First-principles data

Pt-Sn-Pb compound Pt₆SnPb₅ [R32, no. 155], under biaxial strain of -1.5% in the (0001) plane by PET-MAD-S 1.6 (machine-learned potential) → wavenumber of the lowest-lying optical phonon at the Brillouin zone centre (negative if imaginary) 56.27 cm⁻¹
Pb₅SSe₂Te₂ [R3m, no. 160] by r²SCAN+SOC (remark: doubtful: it includes the strain energy of another functional's geometry) → enthalpy of formation -0.5 eV atom⁻¹
Hg2Ge2P3As [C2] by DFT (PBEsol) → B0 71 GPa
BaThF6 [Fm-3m] by HISS (remark: without LO-TO splitting) → highest-frequency Γ mode without LO–TO splitting 556 cm⁻¹
tantalum aluminum silicide TaAlSi [P3₂12, no. 153] by DFT (r2SCAN) → electronic density of states near the Fermi level (within about 0.2 eV) 0.409 states/eV per atom
hafnium tantalum molybdenum carbide HfTa₂Mo₃C₆ [P4/mmm, no. 123] by DFT (PBEsol) → electronic density of states near the Fermi level (within about 0.4 eV) 0.440 states/eV per atom, modulus of rigidity (Hill average) 205.5 GPa, VRH Young's modulus 510.9 GPa, single-crystal elastic constant C11 586.0 GPa, single-crystal elastic constant C12 285.2 GPa, single-crystal elastic constant C13 128.4 GPa
Ti-Zr-Zn compound TiZr₄Zn₃ [P4/mmm, no. 123] by DFT (r2SCAN) (remark: doubtful: it relaxed to a cell whose proportions differ from the given one's by over 8%) → enthalpy of formation -0.2 eV atom⁻¹
barium nickel copper arsenide Ba₂NiCuAs₂ [P6̄m2, no. 187] by hybrid DFT (HSE06) → electronic density of states near the Fermi level (within about 0.2 eV) 0.233 states/eV per atom
Ta-Nb-Pt-Zn compound TaNbPt₂Zn₈ [C2/m, no. 12] by DFT (r2SCAN) (remark: without LO-TO splitting) → highest-frequency Γ mode without LO–TO splitting 241 cm⁻¹
Ir2NiCuAl4 [Cmmm] by DFT (r2SCAN) → electronic density of states near the Fermi level (within about 0.2 eV) 0.274 states/eV per atom
HgZn₂SSe₂ [Imm2, no. 44] by DFT (PBEsol) → B0 63 GPa
thortveitite-type scandium pyrogermanate by hybrid DFT (HSE06) → calculated band gap Eg 6.3 eV
chalcopyrite magnesium germanium arsenide by DFT (PBEsol) → mean atomic volume 25 Å3/atom
strontium thioaluminate [I422, no. 97] by DFT (PBEsol) → conduction-band effective mass 0.45 mₑ
rubidium gold selenide RbAuSe₂ [P4/mbm, no. 127] by hybrid DFT (HSE06) → calculated band gap Eg 1.8 eV
zinc telluride [P6₄22, no. 181] by PBEsol on HSE06 bands+SOC → 300 K electron mobility averaged over x, y and z 1815 cm²/(V s), μe,ab (300 K) 1634 cm²/(V s), electron mobility along the c axis at 300 K 2175 cm²/(V s), electron mobility along the stress direction at 300 K 1634 cm²/(V s), mean electron mobility transverse to the applied stress at 300 K 1905 cm²/(V s), orientation-averaged mobility of holes at 300 K 164.1 cm²/(V s); vs measured: ZnTe (F-43m): electron mobility = 340 cm²/(V s) (298 K), hole mobility = 0.01 m²/(V s) (300 K, p-type); ZnTe (phase not stated): electron mobility = 340 cm²/(V s) (298 K, measured on illuminated samples); ZnTe (zincblende, F-43m): electron mobility = 340 cm²/(V s) (300 K)
magnesium zinc oxide Mg₄ZnO₅ [I4/m, no. 87], under biaxial strain of +1.5% in the (100) plane by DFT (r2SCAN) → calculated minimum vertical band gap 4.568 eV
CdI2-type nickel dioxide, under uniaxial strain of +1.6% in the [11̄00] direction, other dimensions fixed by mBJ → calculated band gap Eg 2.3 eV
hafnium platinum nickel silicide HfPtNiSi₂ [I4̄m2, no. 119] by DFT (PBEsol) → B0 193 GPa
wolframite-type scandium tantalate [P2/c, no. 13], -3% strain applied along the [010] axis by PET-OMat-S (machine-learned potential) → total energy per atom referenced to zero strain 5.902 meV atom⁻¹, uniaxial stress (+ tensile, − compressive) -5.285 GPa
Mg₂Zn₂S₃Se [P3m1, no. 156] by PBEsol+D3 → mean atomic volume 21 Å3/atom
scandium niobate [C2/m, no. 12] by DFT (PBEsol) → wavenumber of the lowest-lying optical phonon at the Brillouin zone centre (negative if imaginary) 82.19 cm⁻¹, ε∞ (isotropic average) 4.664, n_avg (long-wavelength limit, mean over directions) 2.160
lithium magnesium tin sulfide Li₂MgSnS₄ [P2/m, no. 10] by DFT (r2SCAN) → theoretical density 3.279 g/cm3, average nearest-neighbor distance 2.571 Å, a 6.374 Å, cell length b 3.700 Å, c 6.468 Å, β angle of the conventional unit cell 108.8 degrees
Be₂STe [I4̄2d, no. 122], under biaxial strain of +1.2% in the (001) plane by DFT (PBEsol) → wavenumber of the lowest-lying optical phonon at the Brillouin zone centre (negative if imaginary) 119.8 cm⁻¹, ε∞ (isotropic average) 6.783, n_avg (long-wavelength limit, mean over directions) 2.604, Δn (ne − no) -0.013